DFT results

With DFT-r2SCAN, we obtain for ordered AlAs0.25Sb0.75(11-20) surface [R3m, #160] (10.7 Å film) an IP of 5.18 eV. With RPBE, we obtain for zinc blende SZn(110) surface (13.3 Å film) a surface energy γ of 0.42 J m-2. With mBJ, we obtain for Sb substituting for Zn in rock-salt ZnO [Fm-3m] (1 in 27) a calculated largest energy gap near the Fermi level of 1.708 eV and a calculated highest occupied to lowest unoccupied eigenvalue gap of 0.000 eV. As measured, undoped ZnO (phase not stated) has a band gap of 3.37 eV (bulk literature value). Calculations on CoGePdSi [P4mm, #99] with MACE-MPA-0 (machine-learned potential) yield a lowest zone-center optical phonon frequency (negative if imaginary) of 123.0 cm⁻¹. Calculations on a thin film exposing the (100) face of NbSi4W (about 8 Å thick ({001} on the underlying tetragonal axes), with Al for the outermost Si) with DFT-PBEsol yield a mean nearest-neighbor separation of 2.608 angstrom, an out-of-plane distance between the outermost atoms of 6.668 angstrom and a distance from a substituent to the closest unsubstituted atom of the slab of 2.627 angstrom. With DFT-PBEsol, we obtain for the point defect As(S) (next to 2 Zr) in CaS3Zr [Pnma, #62] (1 in 24) a substitution energy of 2.50 eV. With RPBE, we obtain for the point defect P(Ga)⁰ in zinc blende GaP (32-atom cell) a calculated largest energy gap near the Fermi level of 0.660 eV and a calculated highest occupied to lowest unoccupied eigenvalue gap of 0.304 eV. Experiment gives undoped GaP (F-43m) a band gap of 2.26 eV (300 K). With PBE+D3, we obtain for the point defect V(Si)⁰ in MgO4SiZn [I2_12_12_1, #24] (28-atom cell, from the pure elements) (remark: doubtful: it includes the strain energy of another functional's geometry) a formation enthalpy of 13.23 eV. With rev-vdW-DF2, we obtain for a 2D sheet of HSi3 [P-3m1, #164] (2 layers) an out-of-plane distance between the outermost atoms of 21.51 angstrom and a mean interlayer distance of 11.39 angstrom. Calculations on cuprite Cu2O(111) surface (9.8 Å film) with AM05 yield an EA of 4.29 eV. Measurements on Cu2O (cuprite, Pn-3m) find an electron affinity of 3.1 eV (300 K, approximate). Calculations on the point defect Si(Ni)⁰ in CoHfNiSi2 [I-4m2, #119] (25-atom cell) with DFT-r2SCAN yield an electronic density of states near the Fermi level (within about 0.4 eV) of 0.411 states/eV per atom, a spin polarization near the Fermi level of -15.47 %, a net magnetic moment of the simulation cell (spin only) of 4.553 Bohr magnetons and a largest atomic spin magnetic moment of 0.874 Bohr magnetons. With DFT-PBEsol, we obtain for ordered TiSi0.5Ge0.5 [C2/m, #12] a ΔEf of -0.56 eV/atom. With DFT (LDA), we obtain for SnGeTe2 [Cm] (remark: doubtful) a unit cell dimension a of 7.448 angstrom. With GLLB-SC, we obtain for pyrite-type S2Zn a calculated minimum vertical band gap of 2.813 eV. With DFT-PBEsol, we obtain for ordered Mg0.5Cd0.5Se(11-20) surface [R-3m, #166] (7.9 Å film) an EA of 4.52 eV. With PET-MAD-S 1.6 (machine-learned potential), we obtain for Mg3Cd3Zn6Se8S4 [Cm] an isotropic aggregate VS of 2.191 km/s and a θD from the mean sound velocity of 253.7 K.